First-principles data

Calculations on Ni3VSe4 (space group P-43m) with DFT (r2SCAN) yield a cell volume per atom of 20.1 A^3/atom.

With DFT (r2SCAN), we obtain for AgBiP2O7 (space group P21/c) a cell volume per atom of 13.4 A^3/atom.

With r²SCAN+rVV10, we obtain for C18H12CrF6 (space group P-1) a cell volume per atom of 9.7 A^3/atom. As measured, it has a volume of 10.78 Å³/atom (293 K, diffraction).

With DFT (r2SCAN), we obtain for DyPtGe2 (space group Immm) a cell volume per atom of 19.2 A^3/atom. As measured, it has a volume of 19.14 Å³/atom (diffraction).

Calculations on CaAgP3O9 (space group P-1) with DFT (r2SCAN) yield a cell volume per atom of 12.7 A^3/atom.

With DFT (r2SCAN), we obtain for Ni9Al3C (space group P4/mmm) a cell volume per atom of 10.8 A^3/atom.

With DFT (r2SCAN), we obtain for La2Pd3PtAl4 (space group P-4m2) a cell volume per atom of 19.7 A^3/atom.

With r²SCAN+rVV10, we obtain for Na3Bi2ScSe6 (space group C2/m) a cell volume per atom of 25.2 A^3/atom.

With DFT (r2SCAN), we obtain for Ta2Nb5Ni6 (space group R-3m) a cell volume per atom of 14.3 A^3/atom.

With DFT (r2SCAN), we obtain for Pt2AuTe3 (space group P-3m1) a cell volume per atom of 23.7 A^3/atom.

With r²SCAN+U+rVV10, we obtain for CsBiCo2Br8 (space group R-3) a cell volume per atom of 32.3 A^3/atom.

With r²SCAN+rVV10, we obtain for 3R graphite (C) a cell volume per atom of 8.7 A^3/atom. In the lab, it shows a volume of 8.74 Å³/atom (diffraction).